RbPS3 (Immm), neutral P vacancy, 40-atom cell | HSE06 | computed largest Eg near the Fermi energy: 1.554 eV | computed HOMO-LUMO gap: 1.219 eV | net magnetic moment of the simulation cell (spin only): 1 Bohr magnetons | largest single-site spin moment (m_max): 0.271 Bohr magnetons
BaLaF5 (C2/c) | B1WC | computed largest Eg near the Fermi energy: 8.960 eV | computed HOMO-LUMO gap: 8.960 eV
ordered YSc2.5Ga0.5N4 (#21), V_Sc^0 (site 1 of 4), 32-atom simulation cell | GGA-PBEsol | computed largest Eg near the Fermi energy: 0.637 eV | computed HOMO-LUMO gap: 0.000 eV
CsGaSe2 (#15), Bi_Se, 1 in every 16 substituted | sX-LDA (remark: doubtful) | computed largest Eg near the Fermi energy: 1.183 eV
wurtzite gallium nitride, Pt_Ga, 1 in every 18 substituted | DD-RSH-CAM | computed largest Eg near the Fermi energy: 2.664 eV | computed HOMO-LUMO gap: 2.664 eV | net magnetic moment of the simulation cell (spin only): 3 Bohr magnetons | largest single-site spin moment (m_max): 1.324 Bohr magnetons [lab value: undoped GaN (2H, P63mc): band gap = 3.39 eV (300 K)]
tetragonal strontium hafnate, Ta_Hf, dopant: Ta, 12.5% | HSE06 | computed largest Eg near the Fermi energy: 4.981 eV | computed HOMO-LUMO gap: 0.000 eV [lab value: undoped SrHfO3 (cubic perovskite, Pm-3m): band gap = 6.1 eV]
Si3Ge2Sn (#25) | HSE06 | computed largest Eg near the Fermi energy: 0.627 eV | computed HOMO-LUMO gap: 0.627 eV
α-Ga4GeO8, Hg_Ga (6-fold site), 1 in every 8 substituted | HSE06 (remark: doubtful: a hybrid seldom loses a moment, so this one has probably kept a false state from its start) | computed largest Eg near the Fermi energy: 2.191 eV | computed HOMO-LUMO gap: 0.000 eV | net magnetic moment of the simulation cell (spin only): 0.000 Bohr magnetons | largest single-site spin moment (m_max): 0.000 Bohr magnetons
KLaSiS4 (#4), K_La^0, 28-atom simulation cell | HSE06 (remark: doubtful: the moment doesn't fit the electron count, so bands are partly filled on this k-mesh) | computed largest Eg near the Fermi energy: 3.516 eV | computed HOMO-LUMO gap: 0.000 eV | net magnetic moment of the simulation cell (spin only): 1 Bohr magnetons | largest single-site spin moment (m_max): 0.270 Bohr magnetons
chalcopyrite copper gallium sulfide (#122), In_Ga, 1 in every 8 substituted | B3LYP | computed largest Eg near the Fermi energy: 2.291 eV | computed HOMO-LUMO gap: 2.291 eV [lab value: undoped CuGaS2 (I-42d): band gap = 2.43 eV]
ZB indium phosphide, Er on the In site, 1 in every 16 substituted | HISS (remark: doubtful) | computed largest Eg near the Fermi energy: 2.036 eV [lab value: undoped InP (F-43m): band gap = 1.35 eV (300 K)]
CaPb2O2Cl2, neutral Cl vacancy in a sheet, 35-atom cell | TASK | computed largest Eg near the Fermi energy: 2.593 eV | computed HOMO-LUMO gap: 1.809 eV
Ba2LaTaO6 (#12), Pb_Ta, 1 in every 4 substituted | HSE06 | computed largest Eg near the Fermi energy: 3.517 eV | computed HOMO-LUMO gap: 0.000 eV | net magnetic moment of the simulation cell (spin only): 1 Bohr magnetons | largest single-site spin moment (m_max): 0.172 Bohr magnetons
Na3Ca3InP4 (P63mc), neutral Ca vacancy, 44-atom cell | r²SCAN | computed largest Eg near the Fermi energy: 1.350 eV | computed HOMO-LUMO gap: 0.000 eV
ferrous sulfate (FeSO4) (#31) | r²SCANh (remark: not the ground state) | computed largest Eg near the Fermi energy: 2.915 eV | computed HOMO-LUMO gap: 2.915 eV | largest single-site spin moment (m_max): 3.607 Bohr magnetons [lab value: FeSO4 (orthorhombic, Cmcm): ordered moment = 4.1 μB (for Fe, 4.2 K)]
Ga3AlP2As2 (Amm2), Mg substituting for Al, 1 in 4 | GGA-PBEsol | computed largest Eg near the Fermi energy: 1.032 eV | computed HOMO-LUMO gap: 0.000 eV
ordered Hg0.5Zn0.5S0.75Se0.25 (#6), V_S^0 (site 2 of 3), 32-atom simulation cell | r²SCAN+D3(BJ)-ATM | computed largest Eg near the Fermi energy: 1.022 eV | computed HOMO-LUMO gap: 1.022 eV
Sn2TiO4 (P42/mbc), Ge substituting for O (next to 1 Sn and 2 Ti), 1 in 16 | DSH | computed largest Eg near the Fermi energy: 1.445 eV | computed HOMO-LUMO gap: 1.445 eV [lab value: undoped Sn2TiO4 (P42/mbc): band gap = 1.5 eV (powder, surface photovoltage spectroscopy)]
ordered Sc0.5Al0.5N (#26), Al_i^0, 32-atom simulation cell | RS-DDH (remark: doubtful: the moment doesn't fit the electron count, so bands are partly filled on this k-mesh) | computed largest Eg near the Fermi energy: 2.031 eV | computed HOMO-LUMO gap: 0.000 eV | net magnetic moment of the simulation cell (spin only): 1.25 Bohr magnetons | largest single-site spin moment (m_max): 0.086 Bohr magnetons
ZrNbNO3 (#4), V_O^0 (next to 1 Nb and 2 Zr), 24-atom simulation cell | HSE06 | computed largest Eg near the Fermi energy: 2.406 eV | computed HOMO-LUMO gap: 1.000 eV
SrNi2As2O8 (#148), N_O (4-fold site), 1 in every 32 substituted | GW (G₀W₀@r²SCAN) | computed largest Eg near the Fermi energy: 2.973 eV | computed HOMO-LUMO gap: 2.973 eV
Pb8S7Se (Cmmm), Sn substituting for Pb (site 4 of 4), 12.5% Sn | HSE06 | computed largest Eg near the Fermi energy: 0.555 eV | computed HOMO-LUMO gap: 0.555 eV
cadmium cyanamide (CdCN2) (#166), As_N, 1 in every 16 substituted | PBEsol+D3(BJ) | computed largest Eg near the Fermi energy: 1.464 eV | computed HOMO-LUMO gap: 1.464 eV
AgBi3O4Br2 (#38), V_O^0, 30-atom simulation cell | HSE06 | computed largest Eg near the Fermi energy: 1.802 eV | computed HOMO-LUMO gap: 1.802 eV
AgP2BiS6 (#2), Ti_Bi, 1 in every 4 substituted | HSE06 | computed largest Eg near the Fermi energy: 2.361 eV | computed HOMO-LUMO gap: 2.361 eV | net magnetic moment of the simulation cell (spin only): 1 Bohr magnetons | largest single-site spin moment (m_max): 0.873 Bohr magnetons [lab value: undoped AgP2BiS6 (P-1): band gap = 1.7 eV (powder, 295 K, diffuse reflectance)]
Ge2SeTe, sheet | GGA-PBEsol | computed largest Eg near the Fermi energy: 0.574 eV | computed HOMO-LUMO gap: 0.574 eV
Mg3BN3 (P63/mmc), Te substituting for Mg (4-fold site), 1 in 18 | HSE06 | computed largest Eg near the Fermi energy: 1.341 eV | computed HOMO-LUMO gap: 1.341 eV
MgCd4S3Te2 (I-4m2), neutral S vacancy (site 1 of 2), 30-atom cell | HSE06 | computed largest Eg near the Fermi energy: 1.846 eV | computed HOMO-LUMO gap: 1.846 eV
Cd2HgZn3Se6 (P3m1), neutral H interstitial, 36-atom cell | RS-DDH | computed largest Eg near the Fermi energy: 0.492 eV | computed HOMO-LUMO gap: 0.000 eV
tetragonal BaO2 (I4/mmm), Ti substituting for Ba, 1 in 8 | HSE06 | computed largest Eg near the Fermi energy: 4.005 eV | computed HOMO-LUMO gap: 4.005 eV
chalcopyrite magnesium silicon arsenide (#122), Nb_Mg, 1 in every 16 substituted | r²SCAN (remark: doubtful) | computed largest Eg near the Fermi energy: 0.770 eV | computed HOMO-LUMO gap: 0.000 eV [lab value: undoped MgSiAs2 (I-42d): band gap = 1.83 eV]
BaLaNO (#160) | HSE06 | computed largest Eg near the Fermi energy: 1.903 eV | computed HOMO-LUMO gap: 1.903 eV